Calculated properties

We ran DFT-PBE on zinc sulphide (ZnS) (Cm) and found that its unit-cell parameter a is 6.664 angstrom, its lattice constant b is 3.848 angstrom and its lattice parameter c is 15.89 angstrom.
We ran DFT-PBE on Ge$_{\mathrm{Ga}}$ (site 1 of 2) in ordered Ga$_{0.5}$Al$_{0.5}$N (Cm) (1 in every 8 substituted) and found that its unit-cell parameter a is 11.70 angstrom, its lattice constant b is 3.186 angstrom, its lattice parameter c is 5.511 angstrom, its doped-site bond distance d$_{avg}$, averaged over the 4 nearest neighbours is 1.966 angstrom and its change in cell volume per atom is 1.198 %.
We ran PBE+D3(BJ) on SnNbVS6 (Cm) and found that its unit-cell parameter a is 12.76 angstrom, its lattice constant b is 3.406 angstrom and its lattice parameter c is 8.215 angstrom.
When B$_{\mathrm{Ge}}$ in phenacite-type germanium(IV) nitride (1 in every 12 substituted) is calculated with DFT-PBE, the unit-cell parameter a is 8.035 angstrom, the lattice parameter c is 3.063 angstrom, the doped-site bond distance d$_{avg}$, averaged over the 4 nearest neighbours is 1.623 angstrom and the change in cell volume per atom is -3.752 %.
We ran DFT-r2SCAN on monoclinic KO$_{3}$Cl and found that its unit-cell parameter a is 4.636 angstrom, its lattice constant b is 5.561 angstrom, its lattice parameter c is 6.875 angstrom, its volumetric mass density is 2.413 g/cm3, its average nearest-neighbor distance is 1.748 angstrom and its conventional unit cell angle β is 107.8 deg. Experiment gives it a = 4.657, b = 5.591, c = 7.099 Å (single crystal, single-crystal X-ray diffraction, on the paper's own axes) and a density of 2.3 g/cm³ (298 K).
We ran DFT-PBE on magnesium zinc oxide (MgZn$_{2}$O$_{3}$) (P3m1) (biaxial ε$_{∥}$ = +0.75% in (0001) ∥ {111}_cubic) and found that its unit-cell parameter a is 3.295 angstrom and its lattice parameter c is 7.934 angstrom.
When ordered GeS$_{0.5}$Te$_{0.5}$ (Pm) is calculated with DFT-PBEsol, the unit-cell parameter a is 4.160 angstrom, the lattice constant b is 3.962 angstrom and the lattice parameter c is 5.804 angstrom.
When Pb substituting for In in In2GaAlO6 (P-6m2) (1 in 6) is calculated with DFT-PBEsol, the unit-cell parameter a is 3.316 angstrom, the lattice parameter c is 12.06 angstrom, the doped-site bond distance d$_{avg}$, averaged over the 6 nearest neighbours is 2.323 angstrom and the change in cell volume per atom is 2.078 %.